DFT results

crystal	space group	theory	remark	result	experiment
C15 ZrMo2	Fd-3m	DFT-PBE	-	volume 18.4 Å³ per atom	volume = 18.15 Å³/atom (diffraction)
A15 V3Ga	-	vdW-DF-cx	-	magnetic moment 0.00 μB per atom	-
fcc Cs	-	vdW-DF-cx	-	volume 110.6 Å³ per atom	Cs (Im-3m): volume = 111.66 Å³/atom (78 K, diffraction)
EuCdGeS4	Ama2	PBE0	in its own antiferromagnetic order	magnetic moment 0.00 μB per atom	-
cubic spinel ZnGa2O4	-	r2SCAN0	-	formation energy -2.08 eV per atom	-
bismuthinite (Bi2S3)	Pnma	r2SCAN+D3	the highest polar mode's	TO phonon at Γ 306 cm⁻¹	-
Ag5SbS4	Cmc21	PBE0	-	formation energy -0.20 eV per atom	-
chalcopyrite CuInTe2	-	revTPSS	-	volume 30.0 Å³ per atom	volume = 29.33 Å³/atom (diffraction)
antifluorite Rb2O	-	r2SCAN+rVV10	-	formation energy -1.12 eV per atom	formation enthalpy = -330 kJ/mol (antifluorite, 298 K)
monoclinic GaTe	-	B3LYP	it relaxed far from the starting structure	theoretical band gap 2.39 eV	band gap = 1.66 eV (monoclinic layered, photoluminescence)
tetragonal GeO2	-	optB86b-vdW	-	volume 9.5 Å³ per atom	volume = 9.20 Å³/atom (diffraction)
C11b WSi2	-	BLYP	-	bulk modulus 184 GPa	bulk modulus = 222 GPa
cubic TlMnCl3	-	rev-vdW-DF2	-	lattice constant a 4.970 Å	a = 5.025 Å (X-ray powder photographs)
half-Heusler ZrNiSn	F-43m	r2SCAN, corrected for spin-orbit coupling	-	theoretical least direct gap 1.03 eV	smallest direct gap = 1.0 eV (half-Heusler, single crystal, optical reflectivity with Kramers-Kronig analysis)
olivine-type Mg2GeSe4	-	optB88-vdW	-	lattice constant a 13.550 Å; lattice constant b 7.879 Å; lattice constant c 6.383 Å	-
trigonal SrCd2Sb2 (strontium cadmium antimonide)	P-3m1	vdW-DF3-opt2	-	formation energy -0.52 eV per atom	-